Computed values

Zn3CdMg2Se6 [P3m1, trigonal] by MACE-MPA-0+D3(BJ) (machine-learned potential) -> elastic stiffness c44 13.76 GPa, Poisson's ratio (Voigt–Reuss–Hill average) 0.352, longitudinal sound velocity vl (polycrystalline) 4.127 km/s, transverse sound velocity vt of the polycrystalline aggregate 1.972 km/s, Debye temperature from elastic constants 226.1 K
BaRbF3 [R3c, rhombohedral] by HSE06+BSE -> index of refraction n at a wavelength of 589 nm accounting for electron-hole attraction 1.531
Cd3Y6Al2In [Immm] by rev-vdW-DF2 (remark: doubtful: it includes the strain energy of another functional's geometry) -> formation energy -0.44 eV/atom
lithium indium oxide [P3m1, trigonal], in the unit cell of LiTlO2 by DFT-PBEsol -> calculated electronic band gap 1.93 eV [experiment: LiInO2 (I41/amd): optical gap = 4.0 eV (from a Tauc plot, at an unstated temperature, by diffuse reflectance, on a powder)]
bismuth dioxide [C2/c, monoclinic] by DFT (LDA) -> lowest zone-center optical phonon frequency (negative if imaginary) 57.42 1/cm
TaNbCo3Ni [R3m] by SevenNet-l3i5 (machine-learned potential) -> atomic volume 12.8 Å³/atom
CZTS [P-42m, tetragonal], under biaxial strain of -2.4% in the (001) plane by rVV10 -> atomic volume 20.3 Å³/atom [experiment: unstrained Cu2ZnSnS4 (I-4): volume = 20.02 Å³/atom (293 K, diffraction)]
NaKRbAs [P63mc, hexagonal] by DFT-r2SCAN -> calculated Eg^dir 0.545 eV
Mg3HgO4 [Cmmm] by DFT-PBEsol -> formation energy -2.03 eV/atom
GaPt2Hf [P63/mmc, hexagonal], in the unit cell of TiPt2Ga by DFT-PBEsol -> electronic density of states near the Fermi level (within about 0.2 eV) 0.406 states/eV per atom
HgPb2CdSTe3 [Pm, monoclinic] by DFT-HSE06 -> highest Gamma-point phonon wavenumber of the calculated cell 260.0 1/cm
Cs5H4F [C2/m] by DFT-HSE06 -> calculated Eg^dir 3.634 eV
tellurium dioxide [C2, monoclinic], under biaxial strain of -1.5% in the (100) plane by HISS -> calculated Eg^dir 5.018 eV [experiment: unstrained TeO2 (alpha-TeO2 (paratellurite), P41212): smallest direct gap = 3.79 eV (powder, diffuse reflectance spectroscopy)]
CsCd2 [Imma] by PET-OMat-S (machine-learned potential) -> lowest zone-center optical phonon frequency (negative if imaginary) 14.37 1/cm
NbHf3CN3 [Pmmm, orthorhombic], in the unit cell of Hf3ZrCN3 by DFT (LDA) -> electronic density of states near the Fermi level (within about 0.2 eV) 0.302 states/eV per atom
AlPt2TiLa [I-4m2, tetragonal], in the unit cell of SrTiPt2Al by DFT-r2SCAN -> electronic density of states near the Fermi level (within about 0.2 eV) 1.004 states/eV per atom, direction-averaged Drude plasma frequency 2.974 eV, ωp (basal plane) 3.467 eV, ħω_p,c 1.579 eV, direction-averaged resistivity scaling figure of merit (ρ0λ) 16.95 10⁻¹⁶ Ω m², basal-plane ρλ 12.71 10⁻¹⁶ Ω m²
AuLaS2 [R-3m, rhombohedral] by HSE12 -> calculated electronic band gap 3.50 eV
Bi2CdCaK2 [P-4m2, tetragonal] by DFT-PBEsol -> elastic stiffness c33 32.73 GPa, elastic stiffness c44 8.82 GPa, Poisson's ratio (Voigt–Reuss–Hill average) 0.259, longitudinal sound velocity vl (polycrystalline) 2.694 km/s, transverse sound velocity vt of the polycrystalline aggregate 1.537 km/s, Debye temperature from elastic constants 155.0 K
Mn2La2O3S2 [I4/mmm, tetragonal] by TASK -> calculated Eg^dir 2.676 eV
GaCdCuS3 [Cm, monoclinic], under biaxial strain of -3% in the (001) plane by DFT-PBEsol (remark: without LO-TO splitting) -> top zone-centre optical mode 376 1/cm
Cd2Mg2SSe3 [P3m1, trigonal] by DFT-PBEsol -> lowest zone-center optical phonon frequency (negative if imaginary) 30.83 1/cm
Al2GeS [I-42d], -1% biaxial strain in the (110) plane by DFT-PBEsol (remark: without LO-TO splitting) -> top zone-centre optical mode 392 1/cm
InSc2N3 [I4/mmm, tetragonal], at 20 GPa by DFT-PBEsol -> atomic volume 10.7 Å³/atom
Sn2CdMgP2As2 [P1, triclinic], uniaxial strain ε = +1.5% along [100] by DFT-HSE06 -> lowest zone-center optical phonon frequency (negative if imaginary) 63.50 1/cm
YPdAs [F-43m], on the lattice of YPdSb by DFT-HSE06 -> calculated electronic band gap 0.21 eV
akimotoite (MgSiO3) [R-3], +4.5% uniaxial strain along [0001], other dimensions held by DFT-r2SCAN -> mean distance to the closest neighbouring atom 1.827 Å, minimum first-shell distance around Si 1.780 Å, longest Si bond length in the first coordination shell 1.832 Å
NiAs-type titanium monosulfide by DFT (LDA) -> atomic volume 14.0 Å³/atom [experiment: volume = 15.18 Å³/atom (diffraction)]
Nb6VPt [Pm-3] by vdW-DF-cx -> atomic volume 16.9 Å³/atom
AlIn5N6 [P3m1, trigonal] by DFT-PBEsol -> lowest zone-center optical phonon frequency (negative if imaginary) 49.11 1/cm
Sc4N2O3 [C2/m, monoclinic] by vdW-DF-cx -> calculated electronic band gap 1.92 eV
Al2In3As5 [I-4m2, tetragonal], in the unit cell of In3Al2P5 by DFT-r2SCAN -> mean distance to the closest neighbouring atom 2.464 Å, mean bond length between the As site and its 4 nearest neighbours 2.482 Å
CuIr2Ta [P4/mmm, tetragonal] by DFT-r2SCAN -> ρ 18.20 g/cm3, mean distance to the closest neighbouring atom 2.687 Å, unit-cell parameter a 3.997 Å, cell parameter along the c axis 3.593 Å, mean bond length between the Ir site and its 12 nearest neighbours 2.733 Å